Simulation summary

We ran HSE06 on Rb2TeO4 (I4/mmm) and found that its theoretical largest gap near EF is 2.850 eV and its theoretical energy gap between occupied and unoccupied states is 2.850 eV.

When MnPbNa2Cl6 (R3, rhombohedral) is calculated with DD-RSH-CAM, the theoretical largest gap near EF is 6.012 eV, the theoretical energy gap between occupied and unoccupied states is 6.012 eV and the maximum site-projected spin moment is 4.688 Bohr magnetons.

When SnHf2S4Se2 (P-3m1, trigonal) is calculated with HSE06+D3(BJ), the theoretical largest gap near EF is 1.069 eV and the theoretical energy gap between occupied and unoccupied states is 1.069 eV.

We ran Hartree-Fock on pilsenite (Bi4Te3) and found that its theoretical largest gap near EF is 1.803 eV and its theoretical energy gap between occupied and unoccupied states is 1.803 eV.

We ran LDA on ordered Sc0.625In0.375N (R3m, rhombohedral) and found that its theoretical largest gap near EF is 0.634 eV and its theoretical energy gap between occupied and unoccupied states is 0.634 eV.

When Ca(Bi) in GeBi2Te4 (R-3m, rhombohedral) (25% Ca-doped) is calculated with mBEEF, the theoretical largest gap near EF is 0.619 eV and the theoretical energy gap between occupied and unoccupied states is 0.000 eV. Experiment gives undoped GeBi2Te4 (R-3m) a band gap of 0.18 eV.

When ordered Mg0.2Cd0.8Se0.2Te0.8 (Cm, monoclinic) is calculated with HSE06, the theoretical largest gap near EF is 1.791 eV and the theoretical energy gap between occupied and unoccupied states is 1.791 eV.

We ran HSE06 on ordered AgTe0.5SSe0.5 (Cc, monoclinic) and found that its theoretical largest gap near EF is 2.210 eV and its theoretical energy gap between occupied and unoccupied states is 2.210 eV.

We ran HSE06 on Ag substituting for Mg in MgCd2HgSe4 (I-42m) (1 in 4) and found that its theoretical largest gap near EF is 1.191 eV and its theoretical energy gap between occupied and unoccupied states is 0.000 eV.

When Ta substituting for Hf in HfTi3Si2C6 (P3m1) (1 in 4) is calculated with AM05 (remark: doubtful: the moment doesn't fit the electron count, so bands are partly filled on this k-mesh), the theoretical largest gap near EF is 0.697 eV and the theoretical energy gap between occupied and unoccupied states is 0.000 eV.

When Zn2HgS3 (R3, rhombohedral) is calculated with N12-SX, the theoretical largest gap near EF is 2.122 eV and the theoretical energy gap between occupied and unoccupied states is 2.122 eV.

When neutral v(Ga) (site 1 of 4) in ordered In0.2Ga0.8As0.2Sb0.8 (Cm, monoclinic) (30 atoms per supercell) is calculated with r2SCAN, the theoretical largest gap near EF is 0.238 eV and the theoretical energy gap between occupied and unoccupied states is 0.000 eV.

When Zr(Ta) in TaLiNa2S4 (P-42m, tetragonal) (substitution level 1/4) is calculated with r2SCAN, the theoretical largest gap near EF is 3.415 eV and the theoretical energy gap between occupied and unoccupied states is 0.059 eV.

We ran PBEsol on Se(O) (site 2 of 2) in AuPO4 (C2/c, monoclinic) (4.17% Se-doped) (remark: doubtful: the result may have an error that comes from the set-up or the analysis) and found that its theoretical largest gap near EF is 1.218 eV.

When neutral v(S) (next to 3 In and 1 Mg) in In3TiMg2S8 (R-3m, rhombohedral) (28 atoms per supercell) is calculated with LDA, the theoretical largest gap near EF is 0.661 eV and the theoretical energy gap between occupied and unoccupied states is 0.000 eV.

When La3Sr3Na3O2F16 (P1, triclinic) (small pair separation) is calculated with HSE06, the theoretical largest gap near EF is 5.983 eV, the theoretical energy gap between occupied and unoccupied states is 5.983 eV and the pair interaction energy (negative = attractive) is -1.704 eV.

When rhombohedral TaBiBa2O6 is calculated with BLYP, the theoretical largest gap near EF is 2.646 eV and the theoretical energy gap between occupied and unoccupied states is 2.646 eV. Experimentally, TaBiBa2O6 (R-3) has a band gap of 3.2 eV (film, 40 nm, optical absorption).

We ran B1WC on Sb substituting for Te (site 2 of 4) in Hg2ZnSTe2 (Cm) (1 in 12) (remark: doubtful) and found that its theoretical largest gap near EF is 0.277 eV and its theoretical energy gap between occupied and unoccupied states is 0.277 eV.

When Sc(La) in monazite-type VLaO4 (substitution level 1/4) is calculated with rMS-RPBEl, the theoretical largest gap near EF is 3.427 eV and the theoretical energy gap between occupied and unoccupied states is 3.427 eV. In the lab, VLaO4 (P21/c) shows an optical gap of 3.4 eV (roughly, from a Tauc plot that assumes an indirect gap, at room temperature, by diffuse reflectance, on a polycrystal).

We ran r2SCAN on Zn(Ga) (6-fold site) in a sheet of Ga2S3 (substitution level 1/16) and found that its theoretical largest gap near EF is 2.269 eV and its theoretical energy gap between occupied and unoccupied states is 0.000 eV.

We ran HSE06 on neutral v(O) (site 1 of 3) in HfSi2O6 (C2/c, monoclinic) (36 atoms per supercell) and found that its theoretical largest gap near EF is 4.630 eV and its theoretical energy gap between occupied and unoccupied states is 4.630 eV.

We ran HSE06 on Te substituting for P in Be2Sn2PAs3 (C2) (1 in 6) and found that its theoretical largest gap near EF is 1.267 eV and its theoretical energy gap between occupied and unoccupied states is 0.000 eV.

When Ba(K) in KIO3 (R3c, rhombohedral) (substitution level 1/8) is calculated with MS1, the theoretical largest gap near EF is 2.636 eV and the theoretical energy gap between occupied and unoccupied states is 0.000 eV. Measurements on undoped KIO3 (P1) find an optical gap of 4.02 eV (single crystal, 298 K, optical absorption edge).

When neutral Cu(S) in VCu3S2Te2 (Cmm2, orthorhombic) (32 atoms per supercell) is calculated with HSEsol, the theoretical largest gap near EF is 0.823 eV, the theoretical energy gap between occupied and unoccupied states is 0.823 eV, the total spin moment per cell is 1 Bohr magnetons and the maximum site-projected spin moment is 1.166 Bohr magnetons.